DFT results

| Compound | Space group | Case | Theory | Remark | Result | measured |
|---|---|---|---|---|---|---|
| Ta5Si3 | Fmmm, #69 | As dopant on a Si site (As_Si) (9-fold site), 1 in 12 | DFT-PBE | - | electronic DOS in a window of about ±0.4 eV centered on the Fermi energy 0.385 states/eV per atom | - |
| rutile-type IrO2 | - | - | DFT (LDA) | - | cell volume per atom 10.3 Å³ per atom | volume = 10.68 Å³/atom (diffraction) |
| gamma-P3N5 | - | Ge dopant on a P site (Ge_P) (4-fold site), 1 in 12 | DFT (LDA) | doubtful: it includes the strain energy of another functional's geometry | substitution energy E_sub 3.67 eV | - |
| BaPbTi2O6 | I4mm, #107 | - | DFT-PBE | doubtful: it relaxed to a cell whose proportions differ from the given one's by over 8% | cell volume per atom 14.0 Å³ per atom | - |
| wurtzite MgTe (10-10) | - | 16.0 Å film | PW91 | - | IP 5.87 eV | - |
| Si2CGe (11-20) | P3m1, #156 | 3.4 Å film | DFT-PBE | - | electron affinity χ 4.14 eV | - |
| wurtzite GaAs | P63mc | (11-20) surface, 10.2 Å film | PBE+D3(BJ) | - | IP 5.09 eV | GaAs (F-43m): ionisation energy = 5.5 eV (sum of gap and electron affinity) |
| cubic Ag2O | Pn-3m | (111) surface, 8.2 Å film | DFT-PBEsol | - | calculated lowest direct bandgap 0.593 eV | bulk Ag2O (Pn-3m): band gap = 1.4 eV (direct, approximate) |
| HfNi2Si2 | I4/mmm | (100) surface, 5.6 Å film | DFT-PBE | doubtful: it includes the strain energy of another functional's geometry | surface energy per unit area 2.24 J m-2 | - |
| HfNiGe2 (100) | Pmn2_1, #31 | 7.8 Å film | DFT-r2SCAN | doubtful: it includes the strain energy of another functional's geometry | surface energy per unit area 1.31 J m-2 | - |
| ordered Hf0.5Ti0.5N (010) | Pmmn, #59 | 4.4 Å film | DFT-PBE | - | surface energy per unit area 1.38 J m-2 | - |
| half-Heusler NiZnSb | - | - | revPBE | - | electronic DOS in a window of about ±0.4 eV centered on the Fermi energy 0.366 states/eV per atom | - |
| α′-Ag3In (111) | - | 12.2 Å film | DFT-PBE | - | workfunction 4.34 eV | - |
| SrAg4AsSb | R3m, #160 | neutral Ag-on-As antisite defect (Ag_As), 28-atom cell, from the pure elements | DFT-PBEsol | - | ΔEf 1.24 eV | - |
| β-Sn3N4 (0001) | - | 6.9 Å film | PET-OMat-S (machine-learned potential) | - | surface energy per unit area 1.48 J m-2 | - |
| SiGe | I-4m2 | (100) surface, 7.9 Å film, hydrogen-capped | DFT-PBEsol | - | electron affinity χ 3.50 eV | - |